Calculated properties

## Si2N2O in Cmc21, +1% uniaxial strain along [010]
HSE06@PBE results
calculated band gap: 6.38 eV

## La2IrAuSi2 in Imm2, No. 44, uniaxial [100] strain of +3%, laterally clamped
PET-OMAD-S (machine-learned potential) results
E_strain: 7.833 meV/atom
uniaxial stress (tension positive): 3.794 GPa

## AlBN2 in P-6m2, No. 187, 2 GPa
PBE+D3(BJ) results
remark: without LO-TO splitting
maximum zone-center phonon frequency (no LO-TO splitting): 1244 cm-1

## NaGaSi2O6 clinopyroxene, +2.25% uniaxial deformation along [100]
GGA-PBE results
longest Na–X distance (X = first-shell neighbor): 2.440 Å
⟨ε_⊥⟩: -0.433 %

## Fe5Ni in C2/m, No. 12, +1.2% uniaxial deformation along [010]
PET-OMat-S (machine-learned potential) results
average volume per atom: 11.6 Å3/atom

## GeSi5C5Sn in Cm
SCAN results
density of electronic states g(E) within roughly 0.4 eV on either side of the Fermi level: 0.090 states/eV per atom

## TaNbN2 in P3m1
PET-OMat-S (machine-learned potential) results
average volume per atom: 13.4 Å3/atom

## sulvanite Cu3NbS4 in P-43m, No. 215
GGA-PBEsol results
ΔE_f: -0.63 eV per atom

## AuCuSn2 in P-31m, No. 162, +2.4% uniaxial deformation along [1-100]
PBE+D3(BJ) results
density of electronic states g(E) within roughly 0.4 eV on either side of the Fermi level: 0.354 states/eV per atom
E_strain: 2.213 meV/atom
uniaxial stress (tension positive): 1.234 GPa

## Pb2SnTiO6 in Pmm2, No. 25
LDA results
remark: doubtful
electron effective mass: 0.75 m0

## NaLaCo2F8 in I422, No. 97
PBE+U results
magnetization M: 0.50 μB/atom

## Sr2AgAuAs2 in P-6m2, No. 187
optB88-vdW results
density of electronic states g(E) within roughly 0.2 eV on either side of the Fermi level: 0.029 states/eV per atom

## cinnabar-type HgSe in P3221, +0.75% biaxial strain in the (0001) plane
LAK results
calculated band gap: 1.06 eV
expt.: unstrained HgSe (F-43m): band gap 0.0 eV (zero-gap material)

## MgGeZn2O4 in Cm
GGA-PBE results
mean distance between the germanium site and the 4 closest atoms: 2.218 Å

## CsCdCl3 in R-3m, No. 166
GGA-PBEsol results
average volume per atom: 29.4 Å3/atom
expt.: CsCdCl3 (P63/mmc): volume 29.21 Å³/atom (diffraction)

## BaMnO3 in R3m, +4.5% biaxial strain in the (0001) plane
r²SCAN results
remark: doubtful
harmonic average of the effective mass of holes over crystal directions: 2.483 m0
E_strain: 39.13 meV/atom

## HgZnTe2 in P-4m2, -1.5% uniaxial strain along [001]
Stillinger-Weber (force field) results
average volume per atom: 30.8 Å3/atom

## RbClF2 in R-3m, No. 166
GGA-PBEsol results
G_VRH: 10.27 GPa
VRH-averaged elastic modulus E: 26.59 GPa
elastic modulus C11: 29.77 GPa
elastic modulus C12: 14.14 GPa
elastic modulus C13: 14.93 GPa

## LaBiAl2O6 in R32, No. 155, 7.5 GPa
CHGNet 0.3.0 (machine-learned potential) results
average volume per atom: 10.7 Å3/atom

## InBr, sheet
GGA-PBE results
mean nearest-neighbour distance: 3.023 Å
geometric thickness (center to center of the outermost atoms): 3.420 Å
a-axis length: 4.657 Å
mean distance between the bromine site and the 5 closest atoms: 3.258 Å

## Fe3Co3Pt2 in Pmmm, No. 47, +1.5% uniaxial deformation along [100]
GGA-PBEsol results
calculated band gap: 0.00 eV

## MoHfTe4 in P-6m2, No. 187
rev-vdW-DF2 results
average volume per atom: 27.5 Å3/atom

## L10 PtZn
MS2 results
density of electronic states g(E) within roughly 0.2 eV on either side of the Fermi level: 0.229 states/eV per atom
average electron speed at the Fermi level: 10.86 10⁵ m/s

## cubic SrTiO3 in Pm-3m, No. 221
GGA-PBEsol results
calculated band gap: 1.79 eV
expt.: band gap 3.3 eV (perovskite)